First-principles data

With PBEsol, we obtain for AuAl2 [Fm-3m] (at the lattice parameters of AuIn2) a computed band gap of 0.0 eV.
When KNbO3 (orthorhombic, Amm2) at ambient pressure is measured, the density is 4.621 g/cm³ (single crystal). Calculations on rhombohedral KNbO3 [R3m] (at 4 GPa) with PBEsol yield a lattice constant a of 5.609 Å, a lattice constant c of 6.880 Å, a density of 4.784 g/cm³, a mean distance to the nearest neighbour of 2.074 Å, a shortest distance from K to its first shell of neighbours of 2.740 Å and a longest distance from K to its first shell of neighbours of 2.875 Å.
Calculations on ordered NaBr0.75Cl0.25 [Pm-3m] with PET-OMAD-S (machine-learned potential) yield a volume of 25 Å³ per atom.
Calculations on ordered Cd0.5Zn0.5S [P-4m2] with PBEsol yield a computed band gap of 1.4 eV.
Calculations on B1 LaP (4 GPa) with PBEsol (remark: doubtful) yield a density of states within about 0.2 eV of the Fermi level of 0.129 states/eV per atom.
In the lab, unstrained ZnO (P63mc) shows a transverse speed of sound of 2.945 km/s (single crystal, thickness shear mode). In the lab, unstrained ZnO (wurtzite, P63mc) shows a Debye temperature of 419.1 K (298 K, from elastic constants, Hill average of single-crystal elastic constants, ultrasonic pulse). Calculations on wurtzite ZnO [P63mc] (-0.5% biaxial strain in the (0001) plane) with PBEsol yield a transverse speed of sound in a polycrystal of 2.604 km/s and an elastic Debye temperature of 385.2 K.
With MACE-MPA-0 (machine-learned potential), we obtain for γ-TiAl [P4/mmm] a volume of 16 Å³ per atom.
As measured, OsSb2 (Pnnm) has a volume of 21.24 Å³/atom (298 K, diffraction). Calculations on OsSb2 [Pnnm] with PET-OMAD-S (machine-learned potential) yield a volume of 21 Å³ per atom.
Calculations on InI [Cmcm] (1 GPa) with LDA yield a hole mass (harmonic mean over directions) of 0.131 m_e.
As measured, InSb (cubic, F-43m) has a formation enthalpy of -30.5 kJ/mol, or -0.158 eV/atom (298 K). Calculations on NaCl-type InSb with r²SCAN+rVV10 yield an energy of formation of -0.1 eV per atom.
With PBEsol, we obtain for Ti2AlN [P63/mmc] (at 5 GPa) a change in volume of -2.803 %.
Experiment gives InP (F-43m) at ambient pressure a volume of 25.27 Å³/atom (diffraction). With PBEsol, we obtain for zincblende InP [F-43m] (2 GPa) a volume of 25 Å³ per atom.
Calculations on ordered Ga0.5Al0.5N [P4/mmm] ((001)-plane biaxial strain: +1.2%) with PBE+D3 yield a volume of 9 Å³ per atom.
In experiments on Ag (Fm-3m), the bulk modulus is 103.6 GPa. Calculations on 4H-Ag [P6_3/mmc] with r2SCAN yield a bulk modulus of 103 GPa.
Calculations on rocksalt ScSb [Fm-3m] ((110)-plane biaxial strain: +0.5%) with MACE-MPA-0 (machine-learned potential) yield a lowest optical phonon at the zone centre (negative if imaginary) of 189.1 cm⁻¹.
Experimentally, CsBr (Pm-3m) has a band gap of 7.3 eV. With GW (G₀W₀@PBE), we obtain for rocksalt CsBr [Fm-3m] a computed band gap of 6.9 eV.
With PBEsol, we obtain for ordered Sn0.5Ge0.5O2 [Cmmm] a lattice constant a of 6.451 Å, a lattice constant b of 6.562 Å, a lattice constant c of 3.060 Å, a density of 6.547 g/cm³ and a mean distance to the nearest neighbour of 1.929 Å.
With PET-MAD-S 1.6 (machine-learned potential), we obtain for B11 ZrAg ([110] axis strained uniaxially by +2.4%) an energy relative to the unstrained cell of 4.568 meV/atom and a uniaxial stress, positive in tension of 3.086 GPa.
With optB88-vdW, we obtain for InAu2Sb [P-6m2] an energy of formation of -0.1 eV per atom.
In experiments on ZrC (Fm-3m), the resistivity is 43 μΩ cm (cubic, approximate). With r2SCAN, we obtain for cubic ZrC a resistivity at 300 K of 18 μΩ cm.
Calculations on α-BeSO4 ((001)-plane biaxial strain: -1%) with HSE06@PBE yield a computed smallest direct gap of 9.282 eV.
With PBEsol, we obtain for LaYCu2O4 [P2/m] (remark: doubtful: it relaxed to a cell whose proportions differ from the given one's by over 8%) a hole mass (harmonic mean over directions) of 1.825 m_e, a shear modulus (Hill average) of 30.68 GPa, a Young's modulus (Hill average) of 84.74 GPa, a highest zone-centre vibration of the computed cell of 666.9 cm⁻¹, an energy of mixing from LaCuO2 and YCuO2 in the R-3m structure of 15.60 meV/atom and a Poisson's ratio (Hill average) of 0.381.
With PBE, we obtain for InGaAlN3 [P3m1] (remark: doubtful) a hole mass (harmonic mean over directions) of 0.353 m_e.
Calculations on CaNi2P2 [I4/mmm] with PBEsol yield a resistivity from phonons at 300 K (in the basal plane) of 16.51 μΩ cm, a resistivity from phonons at 300 K (along c) of 8.233 μΩ cm, an electron-phonon coupling constant λ of 0.251 and an electrons' mean free path at 300 K of 10.98 nm.
With PET-OMAD-S (machine-learned potential), we obtain for MoTaW2 [P4/mmm] an energy of formation of -0.1 eV per atom.
With r2SCAN, we obtain for O3-type NaCoO2 ((0001)-plane biaxial strain: -0.5%) an energy relative to the unstrained cell of 0.625 meV/atom and a mean in-plane stress, positive in tension of -2.054 GPa.
With PBEsol, we obtain for TaWMo2 [Cmm2] a density of states within about 0.2 eV of the Fermi level of 0.444 states/eV per atom, a mean Fermi velocity of 7.082 10⁵ m/s, a shear modulus (Hill average) of 121.0 GPa, a Young's modulus (Hill average) of 316.2 GPa, a Drude plasma energy (mean over directions) of 6.930 eV and a resistivity times mean free path, ρλ (mean over directions) of 8.998 10⁻¹⁶ Ω m².
Calculations on rosiaite (PbSb2O6) with PET-MAD-S 1.6 (machine-learned potential) yield a mean lattice thermal conductivity at 300 K of 5.067 W/(m K), a lattice thermal conductivity across the c axis at 300 K of 6.425 W/(m K), a lattice thermal conductivity along the c axis at 300 K of 2.353 W/(m K) and a mean lattice thermal conductivity at 300 K with a single isotope of each element of 5.095 W/(m K).
Experimentally, MgGeN2 (Pna21) has a band gap of 4.28 eV (film, optical transmittance). With HSE06@PBE, we obtain for MgGeN2 [R-3m] a computed band gap of 3.7 eV.
With PBEsol, we obtain for MoAu3 [Fm-3m] (remark: not the ground state; doubtful) a volume of 17 Å³ per atom.
Calculations on cubic ReO3 (10 GPa) with MACE-MPA-0 (machine-learned potential) (remark: without LO-TO splitting) yield a top optical phonon of 788 cm⁻¹.
Calculations on HfSTe [F-43m] with PBEsol (remark: without LO-TO splitting) yield a top optical phonon of 312 cm⁻¹.